DFT results

crystal & space group & case & functional & remark & result & measured \\
\hline
AlInN2 & I-42d & neutral point defect Cu_i, 32-atom simulation cell & PBE+D3(BJ) & - & calculated max. energy gap near E_F 0.743 eV; calculated occupied-unoccupied gap 0.000 eV & Al0.5In0.5N (alloy, wurtzite, P63mc): optical gap = 2.56 eV (film, sputtered on sapphire, degenerate n-type 10^20-10^21 cm-3, Burstein-Moss shifted) \\
FeLi2MnO8V2 & C2/m & - & GGA-PBEsol & - & largest normal-mode wavenumber at the simulation cell's Brillouin-zone center 816.5 cm^-1; highest spin moment of any atom 3.794 μB & - \\
(11-20)-oriented CoNiSi4 surface & R-3m & thickness t = 5.7 Å & GGA-PBE & - & WF 4.86 eV & - \\
(001)-oriented rock-salt CeTe surface & - & thickness t = 6.2 Å & GGA-PBEsol & - & specific surface energy 0.48 J/m^2 & - \\
HfN5Ti4 & R-3m & point defect W_Hf, substituted fraction x = 1/4 & r²SCAN & doubtful & substitutional energy 3.38 eV & - \\
hcp Ru & - & point defect Au_Ru, Au doping level: 2.78% & GGA-PBEsol & - & unit-cell edge length a 2.695 Å; unit-cell parameter c 4.263 Å; mean dopant-site bond length (CN = 12) 2.715 Å; relative change in volume per atom 0.630 % & - \\
Ta2VN3 & P-62m & - & r²SCAN & - & DOS near E_F (about ±0.2 eV) 0.173 states/eV per atom & - \\
(11-20)-oriented CdSe2Zn surface & P3m1 & thickness t = 8.3 Å & HSE06@PBE & - & calculated band gap 2.66 eV & bulk CdSe2Zn (alloy, F-43m): band gap = 2.1 eV (experimental value quoted from Adachi's 2009 compilation) \\
CdCl8HgZn2 & - & nanosheet & PET-OMAD-S+D3(BJ) (machine-learned potential) & - & ΔE_f -0.98 eV atom⁻¹ & - \\
Sn3SbAs2 & Immm & - & PET-OMAD-S (machine-learned potential) & - & shear modulus (VRH average) 26.49 GPa; Young's modulus (Voigt–Reuss–Hill average) 69.38 GPa; largest normal-mode wavenumber at the simulation cell's Brillouin-zone center 156.6 cm^-1; ν_H 0.309; longitudinal sound speed in the polycrystalline material 3.711 km/s; transverse wave speed c_T in a polycrystalline solid 1.949 km/s & - \\
(11-20)-oriented LiSbTe2 surface & R-3m & thickness t = 8.5 Å & GGA-PBEsol & - & mean NN distance 2.780 Å; film thickness t from the outermost nuclear positions 6.667 Å; shortest interatomic distance 2.742 Å & - \\
CaCdO6Si2 & C2/c & - & PET-OMat-S (machine-learned potential) & - & V/N 12.8 Å³/atom & - \\
(001)-oriented Co surface & Fm-3m & thickness t = 8.7 Å & rev-vdW-DF2 & - & WF 4.97 eV & Co (fcc, Fm-3m): work function = 5 eV \\
Be2IP & R3m & nanosheet, layer number N = 1 & HSE & - & calculated band gap 2.31 eV & - \\
GeN4SiZn2 & P21 & - & r²SCAN & - & static dielectric constant 9.3 & - \\
(11-20)-oriented AlAsIn2Sb2 surface & P3m1 & thickness t = 9.0 Å & r²SCAN & doubtful: it includes the strain energy of another functional's geometry & specific surface energy 0.41 J/m^2 & - \\
(11-20)-oriented InS2Tl-II surface & - & thickness t = 7.7 Å & HSE06@PBE & - & calculated band gap 1.67 eV & bulk InS2Tl (C2/c): band gap = 2.2 eV (indirect) \\
(11-20)-oriented C2SiV surface & R3m & thickness t = 6.2 Å & GGA-PBEsol & - & specific surface energy 2.31 J/m^2 & - \\
Ge2STe & Cm & (010) surface, 8.1 Å film & GGA-PBE & - & mean NN distance 2.518 Å; film thickness t from the outermost nuclear positions 6.364 Å; shortest interatomic distance 2.369 Å & - \\
Co3Cu & Pm-3m & - & MACE-MPA-0 (machine-learned potential) & - & transverse wave speed c_T in a polycrystalline solid 3.155 km/s; θ_D from the mean sound velocity 468.8 K & - \\
Ge2NbO8Sc & I-4 & - & GGA-PBEsol & - & calculated max. energy gap near E_F 2.955 eV; calculated occupied-unoccupied gap 2.955 eV & - \\
CuGaO8W2 & P2 & neutral point defect V_W (6-fold site), relative to the pure elements, supercell of 24 atoms & r²SCAN & doubtful: it includes the strain energy of another functional's geometry & defect formation enthalpy ΔH_f 12.26 eV & - \\
HfMg14Sn & Amm2 & - & DFT-LDA & - & DOS near E_F (about ±0.4 eV) 0.476 states/eV per atom & - \\
AsLu2S8V & I-4m2 & - & r²SCAN & - & V/N 23.6 Å³/atom & - \\